{"formula": "Fe6Ge6Mg", "sg": "P6/mmm, no. 191", "case": "(10-11) face, thickness t = 11.3 Å", "xc": "GGA-PBEsol", "magnetic moment [μB per atom]": 0.7}
{"formula": "AgAlS2", "sg": "P3m1", "case": "Fe substituting for Ag, 1 in 9", "xc": "HSE06 hybrid DFT", "calculated widest gap near the Fermi level [eV]": 1.298, "calculated gap between filled and empty levels [eV]": 1.298, "net spin moment of the cell [μB]": 3, "largest spin moment on one atom [μB]": 2.796, "expt.": "undoped AgAlS2 (chalcopyrite, I-42d): band gap = 3.13 eV"}
{"formula": "GeMnSe4", "sg": "P2/m, no. 10", "xc": "DFT-LDA", "remark": "doubtful: it includes the strain energy of another functional's geometry", "formation energy [eV per atom]": -0.2}
{"formula": "Cd2MgSe5Zn2", "sg": "R3m, no. 160", "xc": "r2SCAN+D3(BJ)-ATM", "hole mass (harmonic mean over directions) [m_e]": 0.392}
{"formula": "CdP2Sn chalcopyrite", "case": "phosphorus-site fluorine (FP), 1 out of 16", "xc": "GGA-PBEsol", "calculated widest gap near the Fermi level [eV]": 0.538, "calculated gap between filled and empty levels [eV]": 0.538, "expt.": "undoped CdP2Sn (I-42d): band gap = 1.17 eV"}
{"formula": "AlAsGaN", "sg": "P2221, no. 17", "xc": "GGA-PBEsol", "density of states within about 0.4 eV of the Fermi level [states/eV per atom]": 0.174}
{"formula": "B2BaFe2O7", "sg": "R32, no. 155", "xc": "PBEsol+DMFT", "remark": "not the ground state", "largest lasting moment of a d shell in the paramagnet [μB]": 4.682, "largest instantaneous moment of a d shell [μB]": 4.711}
{"formula": "Sc2Ru4GaAl", "sg": "P4/mmm", "case": "neutral Sc vacancy (site 2 of 2), 32-atom cell", "xc": "r2SCAN meta-GGA", "mean outward shift of the defect site's first shell of neighbours [Å]": -0.423, "largest shift of a host atom [Å]": 1.777}
{"formula": "Br3KSn", "sg": "Cmcm, no. 63", "case": "(100) face, thickness t = 4.3 Å", "xc": "HSE06 hybrid DFT", "remark": "doubtful: it includes the strain energy of another functional's geometry", "surface energy [J/m²]": 0.1}
{"formula": "LaMg8Zn4", "sg": "I4/mmm, no. 139", "case": "neutral hydrogen interstitial defect (H_i), 52-site supercell, all Δμ = 0 relative to the elemental phases", "xc": "GGA-PBEsol", "formation energy [eV]": -0.3}
{"formula": "YScInAl", "sg": "F-43m", "case": "neutral Al-on-Y antisite, 32-atom cell, from the pure elements", "xc": "DFT-LDA", "remark": "doubtful: it includes the strain energy of another functional's geometry", "formation energy [eV]": 1.4}
{"formula": "Ba3Mg2", "sg": "P4/mmm, no. 123", "case": "(101) face, thickness t = 12.6 Å", "xc": "r2SCAN meta-GGA", "surface energy [J/m²]": 0.5}
{"formula": "Ga2VZn", "sg": "I-4m2, no. 119", "case": "(100) face, thickness t = 7.3 Å", "xc": "r2SCAN meta-GGA", "remark": "doubtful: the cells may differ in a second way, such as a distortion that only some of them made, so their differences needn't come from the stated change", "work function [eV]": 4.3}
{"formula": "GaAl3As2PBi", "sg": "Cm", "xc": "GGA-PBEsol", "bulk modulus [GPa]": 65}
{"formula": "Ag4Al3Co", "sg": "R3m, no. 160", "case": "neutral missing silver atom (VAg) (site 4 of 4), simulation box of 32 atoms", "xc": "GGA-PBEsol", "mean outward shift of the defect site's first shell of neighbours [Å]": -0.008, "largest shift of a host atom [Å]": 0.084}
{"formula": "AuGeLaSr", "sg": "F-43m, no. 216", "case": "germanium-site antimony (SbGe), 1 out of 8", "xc": "r2SCAN meta-GGA", "density of states within about 0.4 eV of the Fermi level [states/eV per atom]": 0.452}